Computed values

compound	space group	case	functional	remark	result	experimental value
tetragonal Fe1 Ge1 Pb1	#127	-	MS-PBEl	doubtful: it includes the strain energy of another functional's geometry	heat of formation 0.21 eV atom⁻¹	-
cubic Ba2FeNbO6 (barium ferroniobate)	#225	-	MACE-MPA-0 (machine-learned potential)	-	atomic volume 13.9 A^3/atom	-
Cd4SnSe2Te3	R-3m	on the lattice of Pb4SnSe2Te3	WC	doubtful	density of states N(E) averaged over approximately EF ± 0.2 eV 0.336 states/eV per atom	-
rhombohedral Co2 Fe5 Pt1	#160	-	EAM (force field)	-	G_VRH 83.46 GPa; E_VRH 222.1 GPa; second-order elastic constant C11 365.6 GPa; second-order elastic constant C12 160.5 GPa; second-order elastic constant C13 129.9 GPa; second-order elastic constant C33 394.1 GPa	-
Bi2MoO6	I-42m	-	HSE06	-	theoretical E_gap 3.88 eV	Bi2MoO6 (orthorhombic gamma (Aurivillius), Pca21): band gap = 2.64 eV (powder, UV-visible diffuse reflectance)
triclinic C22H24Te4	#2	-	SevenNet-l3i5+D3(BJ) (machine-learned potential)	-	atomic volume 11.0 A^3/atom	-
orthorhombic B2 V1 W1	#38	-	r²SCAN	-	density of states N(E) averaged over approximately EF ± 0.2 eV 0.422 states/eV per atom; average Fermi velocity 4.875 10⁵ m/s	-
rhombohedral In1 La1 S2	#166	(0001) plane strained biaxially by +1.5%	PET-OMat-S (machine-learned potential)	-	strain energy 2.769 meV/atom; ⟨σ∥⟩ (tension positive) 1.013 GPa	-
rhombohedral Co3 Rh1 Ru3	#160	-	MACE-MPA-0 (machine-learned potential)	-	lowest optical-branch frequency at the BZ center (negative for an imaginary mode) 64.07 cm⁻¹	-
monoclinic Cu1 Nb1 O3	#12	-	RS-DDH	-	theoretical minimum direct energy gap 2.291 eV	smallest direct gap = 2.09 eV (powder, diffuse reflectance)
CoTeCl	C2/m	-	GW (G0W0 from HSE06)	-	theoretical minimum direct energy gap 2.266 eV	-
Na4TeO5	I4	+1% biaxial strain in the (110) plane	HLE16	-	effective mass of electrons 0.97 mₑ	-
AgHg5Cu	Imm2	on the lattice of AgAu5Cu	HSE06	-	density of states N(E) averaged over approximately EF ± 0.2 eV 0.237 states/eV per atom	-
tetragonal O9 Pb3 Ti2 Zr1	#123	-	rSCAN	-	theoretical minimum direct energy gap 1.958 eV	-
trigonal Al2 O6 Sc1 Y1	#164	-	GW (G0W0 from PBE)	-	theoretical E_gap 5.81 eV	-
orthorhombic TlPbCl3 (thallium lead trichloride)	#62	-	r²SCAN	-	atomic volume 29.6 A^3/atom	-
tetragonal CdAs2 (cadmium diarsenide)	#98	(100) plane strained biaxially by +0.8%	r²SCAN	-	effective mass of electrons 0.22 mₑ	unstrained CdAs2 (I4122): electron mass = 0.2 m_e
orthorhombic Al1 F5 Ta1	#71	-	LDA	doubtful: a missing or small moment may come from starting with too little spin, or none	density of states N(E) averaged over approximately EF ± 0.2 eV 1.502 states/eV per atom	-
rhombohedral F1 H4 Na5	#166	-	r²SCAN	-	hole effective mass (harmonic mean over directions) 2.349 mₑ	-
HfV2SSe5	P3m1	on the lattice of HfZr2SSe5	HSE12	-	theoretical E_gap 0.00 eV	-
La4O3	I4/mmm	+1% biaxial strain in the (001) plane, other dimensions held	r²SCAN	-	density of states N(E) averaged over approximately EF ± 0.2 eV 0.681 states/eV per atom; strain energy 2.917 meV/atom; ⟨σ∥⟩ (tension positive) 2.356 GPa	-
monoclinic Ge1 O4 Si3 Sr12	#6	-	r²SCAN	-	effective mass of electrons 0.19 mₑ	-
tetragonal Pd6 Sc1 Ti1	#123	(001) plane strained biaxially by -1%	r²SCAN	-	perpendicular strain ε⊥ along the (001) normal 1.254 %	-
tetragonal Pd1 Sc2 Ti1	#123	-	MS0	-	heat of formation -0.40 eV atom⁻¹	-
triclinic C2H7N3O2	#2	-	DD-PBE0	-	theoretical minimum direct energy gap 7.032 eV	-
UCuP2	I4/mmm	+4.5% biaxial strain in the (001) plane, other dimensions held	HSE12s	-	density of states N(E) averaged over approximately EF ± 0.2 eV 0.194 states/eV per atom; spin polarization P close to the Fermi level 18.90 %; largest atomic spin magnetic moment 1.899 μ_B	-
rhombohedral Cd1 O4 U1	#166	-	PBEsol+D3(BJ)	-	effective mass of electrons 3.61 mₑ	-
tetragonal Au2 Cr1	#139	-	rev-vdW-DF2	-	net magnetic moment μ 0.00 μB/atom	-
Nb6FeBi2	P-62m	-	PBEsol	-	heat of formation 0.08 eV atom⁻¹	-
cubic Cu4 N12 O1 Sb6	#217	-	r2SCAN+D4	-	density of states N(E) averaged over approximately EF ± 0.4 eV 0.659 states/eV per atom	-
triclinic C14H4S12	#2	-	LDA	-	effective mass of electrons 2.25 mₑ	-
hexagonal Bi1 In2 Ni3	#191	(0001) plane strained biaxially by +2.25%	rSCAN	-	theoretical E_gap 0.00 eV	-